DFT-r2SCAN run on cubic NaHg7 (Fm-3m, #225), (100) surface plane finished: E_surf = 0.28 J m⁻²
DFT-r2SCAN run on monoclinic Cu2CdSiTe2Se2 (C2, #5) finished: mass per unit volume = 5.63 g cm⁻³, E_hull (compound itself excluded from the hull) = 28 meV atom⁻¹, cohesive energy of the solid = 3.23 eV atom⁻¹
DFT-HSE06 run on monoclinic zirconium tungstate (C2/c, #15) finished: computed minimum direct band gap = 5.05 eV [experiment: ZrW2O8 (P213): band gap 4.0 eV]
DFT-r2SCAN run on trigonal Ti6Al2C (P-3m1, #164) finished: mass per unit volume = 4.23 g cm⁻³, E_hull (compound itself excluded from the hull) = 26 meV atom⁻¹, cohesive energy of the solid = 5.24 eV atom⁻¹, DOS at the Fermi level = 0.77 per eV per atom
r2SCANh, of the electrons alone, at long wavelengths run on spinel sodium tungstate finished: linear birefringence = 0.000, n = 1.638 [experiment: refractive index 1.679 (powder, at 589 nm, grain immersion)]
DFT-r2SCAN run on tetragonal KLiSe (P4/nmm, #129) finished: formation energy from the elements = -1.41 eV atom⁻¹
DFT-r2SCAN run on Zn3BeO4 (I-42m) finished: B0 = 166 GPa
r2SCAN+rVV10 run on Ag2ZnGeS4 (I-42m), (102) surface finished: VBM depth below vacuum = 5.93 eV
DFT-r2SCAN run on Ta7Fe6 (R-3m), (01-15) surface finished: E_surf = 2.99 J m⁻²
DFT-PBEsol run on orthorhombic NaZnAl (Pnma, #62) finished: formation energy from the elements = 0.03 eV atom⁻¹
r2SCAN with independent particles and HSE06's gap run on monoclinic ZnSn3Nb2O9 (Cm, #8), gap: HSE06, wavelength: 589, thickness: 500 finished: polarization anisotropy of the absorption onset = 0.02 eV, linear absorption coefficient at a wavelength of 589 nm = 0.00 per μm, theoretical maximum solar cell efficiency for a film 500 nm thick = 1.9 %, independent-particle electronic dielectric constant = 5.33
DFT-r2SCAN run on cubic CaRh3C (Pm-3m, #221) finished: mass per unit volume = 8.49 g cm⁻³, E_hull (compound itself excluded from the hull) = -21 meV atom⁻¹, cohesive energy of the solid = 5.48 eV atom⁻¹, DOS at the Fermi level = 0.71 per eV per atom
DFT-r2SCAN run on orthorhombic YAl (Cmcm, #63) finished: maximum local magnetic moment = 0.11 μ_B, μ_0M_s = 0.07 T, unsigned degree of spin polarisation at EF = 29 %, ferromagnetic stabilization energy relative to the lowest competing magnetic order = 12 meV per magnetic atom
DFT-r2SCAN run on orthorhombic MnPd4 (Cmmm, #65), (010) surface plane finished: E_surf = 1.58 J m⁻²
isotropic Eliashberg theory in r2SCAN run on tetragonal ZrTaN (P4/nmm, #129) finished: r2SCAN superconducting transition temperature from isotropic Eliashberg theory = 1.9 K
DFT-r2SCAN run on orthorhombic MgGa2SiN4 (Pmn2_1, #31) finished: shear modulus = 113 GPa, modulus of elasticity in tension = 283 GPa